| Formula | Space group | Case | Functional | Remark | Result | measured |
|---|---|---|---|---|---|---|
| In3O | P6322 | - | MACE-MPA-0 (machine-learned potential) | - | formation energy from the elements -0.4 eV atom⁻¹ | - |
| ZnCN2 | R-3m | -2% [1-100] uniaxial strain | r2SCAN+rVV10 | - | strain energy 1.793 meV/atom; axial stress under uniaxial loading (tensile positive) -2.595 GPa | - |
| FeCo2Ni | I-4m2 | ε_biax = +1.6% in the (001) plane | PBEsol | - | density of states N(E) averaged over approximately EF ± 0.2 eV 0.819 states/eV per atom; avg. Fermi velocity vF 3.272 10⁵ m/s; spin polarization near the Fermi level -55.98 %; highest spin magnetic moment among all atomic sites 2.570 μB; magneto-crystalline anisotropy energy per atom (positive values indicate an easy axis) 0.014 meV/atom; volumetric magnetocrystalline anisotropy Kmc (positive for easy axis, negative for easy plane) 0.211 MJ/m³ | - |
| Pd3Au2Al | Cmmm | ε_biax = -2% in the (001) plane | PET-OMat-S (machine-learned potential) | - | strain energy 2.891 meV/atom; mean biaxial stress (tension positive) -1.573 GPa | - |
| NaLiZnSe2 | P3m1 | - | r2SCAN | - | directionally averaged hole effective mass (harmonic mean) 0.583 m₀ | - |
| YTiCl6 | Fm-3m | - | PBEsol | - | total magnetic moment per atom 0.1 μB/atom | - |
| PtPd5As | P4/mmm | - | TM | - | volume per atom 15 Å³ per atom | - |
| ordered Cs0.5Li0.5Sn2Cl5 | I422 | - | rev-vdW-DF2 | doubtful: it includes the strain energy of another functional's geometry | formation energy from the elements -1.4 eV atom⁻¹ | - |
| VWZn | P3m1 | - | PBEsol | - | formation energy from the elements 0.2 eV atom⁻¹ | - |
| Pd2NiSn | P4/mmm | - | r2SCAN | - | density of states N(E) averaged over approximately EF ± 0.2 eV 0.435 states/eV per atom; avg. Fermi velocity vF 1.851 10⁵ m/s | - |
| Ni3CuSn3 | Cm | - | TM | doubtful: it includes the strain energy of another functional's geometry | formation energy from the elements -0.2 eV atom⁻¹ | - |
| LaYGeN2O2 | P3m1 | - | MACE-MPA-0 (machine-learned potential) | doubtful: the cell is unstable against strain in DFT | GH 16.11 GPa; E_VRH 45.98 GPa; single-crystal elastic constant C11 151.8 GPa; single-crystal elastic constant C12 74.75 GPa; single-crystal elastic constant C13 70.63 GPa; single-crystal elastic constant C33 230.0 GPa | - |
| Li3N | Cmcm | - | HSE06 | - | energy at which optical absorption first reaches 10 per micrometre 3.720 eV; optical reflectivity at a wavelength of 589 nm 13.79 %; real part of the complex refractive index at 589 nm 2.182; k at 589 nm 0.000; real part of the complex refractive index at 193 nm 1.855; k at 193 nm 1.886 | Li3N (P6/mmm): refractive index 2.12 (at 589 nm) |
| ordered K0.5Na0.5Sr0.5Ca0.5Cl3 | R3 | - | PBEsol+D3(BJ) | - | computed Eg (direct) 5.425 eV | - |
| alpha-CsReO4 | I41/amd | - | PBEsol | doubtful | mean nearest-neighbour (NN) spacing 1.968 Å | - |
| RbAlS2 | Immm | - | LDA | - | formation energy from the elements -1.4 eV atom⁻¹ | - |
| Fe3Sn | P63/mmc | +0.5% [1-100] uniaxial strain | PBEsol | - | density of states N(E) averaged over approximately EF ± 0.2 eV 0.663 states/eV per atom; spin polarization near the Fermi level -6.71 %; highest spin magnetic moment among all atomic sites 2.246 μB; strain energy 0.181 meV/atom; axial stress under uniaxial loading (tensile positive) 0.747 GPa | unstrained Fe3Sn (P63/mmc): ordered moment 2.27 μB (single crystal, for Fe, 2 K, SQUID saturation magnetisation per Fe) |
| BaGa4O7 | Pmn21 | -1% biaxial strain in the (001) plane | HSE06 | - | d_max from O to its first coordination shell 1.890 Å | - |
| AgAuTl2Te8 | P-1 | - | LDA | - | computed band gap 0.0 eV | - |
| EuAu3Ga | I4mm | - | PBEsol | - | volume per atom 21 Å³ per atom | - |
| S | Pnnm | -1.5% biaxial strain in the (001) plane | rev-vdW-DF2 | - | strain energy 1.153 meV/atom; mean biaxial stress (tension positive) -0.427 GPa | - |
| AlGaN2 | P3m1 | -2.4% uniaxial strain along [11-20] | PBEsol | - | me* 0.24 m₀ | - |
| SnZn2SeS2 | C2/m | constrained to the SnNi2SeS2 lattice | PBEsol | - | density of states N(E) averaged over approximately EF ± 0.4 eV 0.182 states/eV per atom | - |
| BaCuSn2 | Cmcm | - | GAM | - | density of states N(E) averaged over approximately EF ± 0.2 eV 0.466 states/eV per atom | - |
| Ba3ZnP2O | P4/mmm | - | PBEsol | - | volume per atom 30 Å³ per atom | - |
| Cu2NiSn | P4/mmm | -4.5% uniaxial strain along [110] | CHGNet 0.3.0 (machine-learned potential) | without LO-TO splitting | highest optical phonon frequency at Γ 226 cm⁻¹ | - |
| WMo3SSe7 | Pm | - | LDA | - | computed band gap 0.8 eV | - |
| Ti3Ru3IrPt2Sn3 | Imm2 | +1.5% [100] uniaxial strain | MACE-MPA-0 (machine-learned potential) | - | volume per atom 16 Å³ per atom | - |
| ordered Y2Si2.5Ge0.5 | C2/m | +1% [001] uniaxial strain | r2SCAN | - | d_max from Si to its first coordination shell 3.027 Å; mean ε_trans -0.214 % | - |
| LiGaTe2 | I4/mcm | on the lattice of InGaTe2 | r2SCAN | - | computed Eg (direct) 0.767 eV | unstrained LiGaTe2 (chalcopyrite, I-42d): band gap 2.31 eV |
| ZnNi5 | Cmmm | +3% [100] uniaxial strain | HSE06 | - | total magnetic moment per atom 0.6 μB/atom | - |
| SbRhF6 | R-3 | - | SevenNet-l3i5 (machine-learned potential) | - | single-crystal elastic constant C44 26.40 GPa; VRH Poisson's ratio 0.184; longitudinal sound speed in the polycrystalline material 3.108 km/s; aggregate shear-wave velocity VS 1.935 km/s; elastic-constant Debye temperature TD 253.4 K | - |